## Li₂TaNbO₆ (R3), Pb(Li) center (site 1 of 2), 1-in-8 replacement
DFT-PBEsol results
remark: doubtful: it includes the strain energy of another functional's geometry
substitutional energy: 4.71 eV

## Ge₂BiSbS₅ (Cm)
DFT-r2SCAN results
electron band mass: 0.20 m₀

## Cu8O2SeS (F-43m)
SevenNet-l3i5 (machine-learned potential) results
highest Gamma-point phonon wavenumber of the calculated cell: 575.2 cm⁻¹

## MnP-type NiSi (Pnma), (100) surface, 5.2 Å film
DFT-PBE results
surface energy: 2.07 J m⁻²

## Na₃BiO₄ (P2/c), neutral v(Bi) center, calculated in a cell of 32 atoms
HSE06+D3(BJ) results
remark: doubtful
calculated max. energy gap near E_F: 0.776 eV
experiment: undoped Na3BiO4 (monoclinic, P2/c): band gap = 2.61 eV (powder)

## D03 Fe₃Si, (110) facet, film thickness 9.9 Å
DFT-PBE results
calculated band-gap energy: 0.00 eV
experiment: bulk Fe3Si (Fm-3m): band gap = 0 eV (metallic, no gap)

## fluorite-type PtSn₂ (Fm-3m), (111) facet, film thickness 11.2 Å
AM05 results
calculated band-gap energy: 0.00 eV

## vacancy-ordered layered perovskite Cs₃Bi₂Br₉
SevenNet-l3i5 (machine-learned potential) results
enthalpy of formation: -1.36 eV per atom